First-principles data

* rhombohedral ordered Cd0.5Zn0.5Te (R3m): HSE calculated energy band gap 1.6 eV
* tetragonal ScGaCo2 (I4/mmm): HISS calculated energy band gap 0.0 eV
* hexagonal TiNiCuAl (P63mc): HSE calculated energy band gap 0.0 eV
* orthorhombic InGa2AlSbAs3 (Amm2): SCAN calculated energy band gap 0.0 eV
* orthorhombic GeS (Pnma), +4.5% shear strain between [010] and [100]: rVV10 calculated energy band gap 1.3 eV; vs lab value: unstrained GeS (orthorhombic layered alpha-GeS, Pnma): band gap 1.56 eV (300 K, optical absorption)
* trigonal Cd3HgZn2Te6 (P3m1): HSE calculated energy band gap 1.2 eV
* tetragonal Cs2PbCl2At2 (I4/mmm): MS2 calculated energy band gap 2.4 eV
* hexagonal La2PtCuGe2 (P-6m2): r²SCAN calculated energy band gap 0.0 eV
* triclinic AgSbAsF12 (P1): HSE12s calculated energy band gap 0.0 eV
* tetragonal ordered In0.25Al0.75P (P-4m2): PBE0-1/3 calculated energy band gap 3.3 eV
* CaNb2O6 (C2/m), on the lattice of SrNb2O6: SCAN calculated energy band gap 4.1 eV
* cubic InMgBi (F-43m), at 3 GPa: rSCAN calculated energy band gap 0.0 eV
* rhombohedral CdBiSbTe (R3m): SCAN0 calculated energy band gap 1.0 eV
* tetragonal NiTeO (P4/nmm): HSE (remark: doubtful: it relaxed to a cell whose proportions differ from the given one's by over 8%) calculated energy band gap 0.0 eV
* monoclinic CH4 (C2/c), at 8 GPa: r2SCAN+D3(BJ) calculated energy band gap 8.9 eV
* rhombohedral La2GaSe (R-3m): HSE calculated energy band gap 0.0 eV
* orthorhombic CsAuHgTe2 (Cmme): r2SCAN+rVV10 calculated energy band gap 1.0 eV
* NaBaBiWO6 (F-43m): r²SCAN calculated energy band gap 2.1 eV
* Zn4SSe2Te (Pmm2): r2SCAN+D3(BJ)-ATM calculated energy band gap 1.5 eV
* trigonal BaCd2O3 (P-3m1): DD-r2SCANH calculated energy band gap 2.6 eV
* MgHgZn2Se4 (P-4m2), -1.5% biaxial strain in the (001) plane: r²SCAN calculated energy band gap 1.2 eV
* V3Al (Cmmm): r²SCAN calculated energy band gap 0.0 eV; vs lab value: V3Al (A15, Pm-3n): band gap 0 eV (a metal, no gap)
* Cs2Cd2SSe2 (C2/m): mBEEF calculated energy band gap 2.0 eV
* Ba2Au2In (Immm): WC calculated energy band gap 0.0 eV
* monoclinic CrFe2I6 (C2/m): r2SCAN+rVV10 (remark: doubtful: two programs disagree under rVV10) calculated energy band gap 0.0 eV
* c-BP, -3.6% uniaxial strain along [001], other dimensions held: TASK calculated energy band gap 0.8 eV; vs lab value: unstrained BP (zinc blende, F-43m): band gap 2.0 eV
* NbRuNiCu (P-1): HSE12s calculated energy band gap 0.0 eV
* GaN (R3m): DD-PBE0 calculated energy band gap 3.2 eV; vs lab value: GaN (P63mc): band gap 3.39 eV (bulk)
* hexagonal RbNa5H6 (P-62m): RS-DDH calculated energy band gap 4.5 eV
* Zr3N4 (R-3m): BEEF-vdW calculated energy band gap 1.1 eV; vs lab value: Zr3N4 (phase not stated): band gap 2.2 eV (approximate value)
* monoclinic Cs2KRbAg2Sb2 (Pm): GGA-PBEsol calculated energy band gap 1.2 eV
* tetragonal Hf2SiAsTe2 (P-4m2): HSE12s calculated energy band gap 0.0 eV